Simulation summary

As₂BaCaHg₂ (P-3m1) was studied in r2SCAN+D3(BJ), where its N(E) within ~0.2 eV of EF equals 0.350 states/eV per atom. Within LDA, Pd₈TaZr (Cmmm) is found to have a N(E) within ~0.2 eV of EF of 0.993 states/eV per atom. FePt3 (I4/mmm) (-0.75% biaxial strain in the (001) plane) was studied in LDA, where its N(E) within ~0.2 eV of EF equals 1.180 states/eV per atom, its Fermi velocity averaged over the Fermi surface equals 2.856 10⁵ m/s, its DOS spin polarization near EF equals -11.04 %, its largest local spin magnetic moment μ_spin equals 2.972 μB, its E_MCA (positive: easy axis, negative: easy plane) equals -0.216 meV atom⁻¹ and its magnetocrystalline anisotropy energy per unit volume (positive values favor an easy axis) equals -2.491 MJ/m³. In experiments on FePt3 (chemically disordered, Fm-3m), the magnetic anisotropy constant is 0.006 MJ/m³ (film, uniaxial Ku, disordered by ion irradiation). In experiments on unstrained FePt3 (Cu3Au type, Pm-3m), the ordered moment is 3.3 μB (for Fe, atomically ordered, neutron diffraction). Within HSE06, CoGeMn (P6₃/mmc) (under uniaxial strain of -1.5% in the [11-20] direction) is found to have a N(E) within ~0.2 eV of EF of 0.284 states/eV per atom, a DOS spin polarization near EF of -17.22 % and a largest local spin magnetic moment μ_spin of 3.954 μB. Experiment gives CoGeMn (hexagonal Ni2In-type, P63/mmc) an ordered moment of 2.4 μB (for Mn, NMR). AlIr₃ (I4/mcm) (at a pressure of 15 GPa) was studied in PBEsol, where its N(E) within ~0.2 eV of EF equals 0.728 states/eV per atom. H₆MoNi (R-3m) was studied in vdW-DF2, where its N(E) within ~0.2 eV of EF equals 0.471 states/eV per atom. TaNbCo3Al3 (P4mm) (-1% biaxial strain in the (001) plane) was studied in PBEsol, where its N(E) within ~0.2 eV of EF equals 1.040 states/eV per atom, its ΔE vs. the undeformed cell equals 2.100 meV atom⁻¹ and its average of the two in-plane principal stresses (tension taken as positive) equals -0.322 GPa. Within r2SCAN+SOC, Pb₂Y (I4₁/amd) is found to have a N(E) within ~0.2 eV of EF of 0.638 states/eV per atom. Within r2SCAN+rVV10, Ag₂Cu₃ (R-3m) is found to have a N(E) within ~0.2 eV of EF of 0.276 states/eV per atom. Within HSE06, AlMn (Pm-3m) (under biaxial strain of +0.8% in the (001) plane) is found to have a N(E) within ~0.2 eV of EF of 0.314 states/eV per atom, a DOS spin polarization near EF of -55.33 % and a largest local spin magnetic moment μ_spin of 3.908 μB. Measurements on unstrained AlMn (τ, P4/mmm) find an ordered moment of 1.94 μB (for Mn). Ti4AlGa (Cmmm) (on the lattice of V4AlGa) was studied in LDA, where its N(E) within ~0.2 eV of EF equals 1.021 states/eV per atom. Within PBEsol, ScTe₂ (Immm) is found to have a N(E) within ~0.2 eV of EF of 0.354 states/eV per atom.